formula & space group & system & theory & volume [Å3/atom] & measured \\
\hline
Y₃Ge₆N₁₁ & P4bm, #100 & - & r2SCAN+rVV10 & 13.2 & - \\
Hf₃Co₈In & P3m1, #156 & - & r²SCAN & 13.7 & - \\
CrNi₅ & Cmmm, #65 & - & r2SCAN+rVV10 & 10.7 & - \\
cubic barium tin oxide & - & - & r2SCAN+rVV10 & 14.0 & volume 13.87 Å³/atom (diffraction) \\
Rb₂Ca(CO₃)₂ & R3̄m, #166 & - & r2SCAN+rVV10 & 14.2 & - \\
K₂Mn₃I₈ & R3̄m, #166 & - & r2SCAN+U+rVV10 & 38.9 & - \\
AgTa2Te4 & C2/m & no spin & HSE06 & 26.7 & - \\
GdBiTe3 & R3m & - & r2SCAN+rVV10 & 35.0 & - \\
TaNiSi & Pnma & - & r²SCAN & 13.2 & - \\
Sr₁₆Co₇CrNb₈O₄₈ & C2/m, #12 & - & r2SCAN+U & 11.8 & - \\
Mg₃Pd & P6₃/mmc, #194 & - & r²SCAN & 19.3 & Mg3Pd (P63cm): volume 19.39 Å³/atom (293 K, diffraction) \\
Sc2HfN3 & P-3m1 & - & r2SCAN+rVV10 & 11.4 & - \\